HSE run on Sn5SiGe2 in Cm finished: volume per atom = 29.8 Å³/atom
DFT-LDA run on Mn3Pd2 in P4/mmm (remark: not the ground state; doubtful: it includes the strain energy of another functional's geometry) finished: enthalpy of formation = 0.19 eV/atom
PET-OMAD-S (machine-learned potential) run on NbTa2MoC4 in Pmmm finished: G_Hill = 146.8 GPa, Young's modulus (Voigt–Reuss–Hill average) = 379.1 GPa, VRH Poisson's ratio = 0.291, vL (polycrystal) = 6.573 km/s, polycrystalline shear wave velocity = 3.567 km/s, elastic Debye temperature θD = 536.5 K
PET-OMat-S (machine-learned potential) run on In3Hg3As2PSe3 in Cm finished: volume per atom = 29.6 Å³/atom
r²SCAN run on Ca3Pd2 in Immm finished: dimensionless electron–phonon coupling λel-ph = 0.289, electron MFP at 300 K = 10.97 nm
SevenNet-0 (machine-learned potential) run on Al3InN3As in Pm finished: volume per atom = 14.4 Å³/atom
r²SCAN+D3(BJ) run on β-V2O5, [100] axis strained uniaxially by +2.4% finished: volume per atom = 11.4 Å³/atom; vs experimental value: unstrained V2O5 (Pmmn): volume 12.91 Å³/atom (diffraction)
HISS run on In2CuCa in Cmcm finished: near-Fermi-level density of states (DOS, window half-width ≈ 0.2 eV) = 0.247 states/eV per atom
SevenNet-0+D3(BJ) (machine-learned potential) run on SrLa2S2F4 in I4/mmm (remark: without LO-TO splitting) finished: top zone-centre optical mode = 347 cm^-1
PET-MAD-S 1.6+D3(BJ) (machine-learned potential) run on ZnCd4Se2Te3 in R3m finished: enthalpy of formation = -0.62 eV/atom
r²SCAN run on In5AlAs3Sb3 in P3m1 finished: a-axis length = 4.435 angstrom, unit cell dimension c = 21.73 angstrom, density ρ = 5.345 g/cc, ⟨dNN⟩ = 2.650 angstrom
GGA-PBEsol run on Ba3SrGa4Si4 in P-6m2 finished: enthalpy of formation = -0.50 eV/atom
HSE run on Ba2CoAl in R3m finished: near-Fermi-level density of states (DOS, window half-width ≈ 0.2 eV) = 0.886 states/eV per atom, mean carrier speed at the Fermi energy = 2.729 10⁵ m/s
HSE run on PdAuAgIn2 in P3m1 finished: lowest optical phonon frequency at Γ (imaginary shown as negative) = 50.24 cm^-1
HSE run on Cd2OS in P3m1 finished: computed band gap Eg = 0.59 eV
GGA-PBEsol run on Y2PdAuAl4 in Amm2 finished: intrinsic resistivity at 300 K = 24.4 μΩ·cm
rVV10 run on GaNiMgSr in R3m finished: near-Fermi-level density of states (DOS, window half-width ≈ 0.2 eV) = 0.633 states/eV per atom, mean carrier speed at the Fermi energy = 4.755 10⁵ m/s
AM05 run on GaAuZr in C2/m finished: near-Fermi-level density of states (DOS, window half-width ≈ 0.2 eV) = 0.712 states/eV per atom
GGA-PBEsol run on AlInLi2Se4 in I-42m finished: volume per atom = 24.1 Å³/atom
GGA-PBEsol run on PbCdP2 in I-42d finished: enthalpy of formation = 0.11 eV/atom
vdW-DF-cx run on HfRb2Cl2I4 in C2/m (remark: doubtful) finished: electron effective mass = 1.29 m_e
GGA-PBEsol run on SnZnCu2S2Te2 in Fmm2, 4 GPa finished: volume per atom = 22.2 Å³/atom
r²SCAN run on Ga2NAs in P3m1, under biaxial strain of -0.5% in the (0001) plane finished: volume per atom = 16.6 Å³/atom
HSE run on Sn2InPd9 in P-3m1 finished: volume per atom = 16.0 Å³/atom
r²SCAN run on Al2ZnSe4 in I-4 finished: relative energy E_rel (reference: P-42m structure) = -10.04 meV per atom
vdW-DF3-opt2 run on ScLaNa2SeS3 in Pm, under biaxial strain of -1% in the (010) plane finished: E_strained − E_unstrained = 1.444 meV per atom, mean biaxial stress (tension positive) = -0.964 GPa
HSE run on Au2ZnCl4 in I-42m finished: computed smallest direct gap = 2.366 eV, hole effective mass mh* harmonically averaged over directions = 1.150 m_e
GGA-PBEsol run on MgHg4Se5 in I-4m2 finished: G_Hill = 14.15 GPa, Young's modulus (Voigt–Reuss–Hill average) = 38.81 GPa, elastic modulus C11 = 75.45 GPa, elastic modulus C12 = 32.28 GPa, elastic modulus C13 = 44.91 GPa, elastic modulus C33 = 58.22 GPa
HSE run on GaCu6Hf in P4/mmm, with the lattice vectors of HfRh6Ga finished: near-Fermi-level density of states (DOS, window half-width ≈ 0.2 eV) = 0.395 states/eV per atom
SevenNet-l3i5 (machine-learned potential) run on Al2In3Ta3 in P-62m finished: volume per atom = 18.8 Å³/atom
r²SCAN run on Ag2BaSi2 in I4/mmm finished: volume per atom = 21.8 Å³/atom
GGA-PBEsol run on SnGeSi6 in P-42m, under biaxial strain of -1.2% in the (001) plane finished: E_strained − E_unstrained = 2.801 meV per atom, mean biaxial stress (tension positive) = -1.759 GPa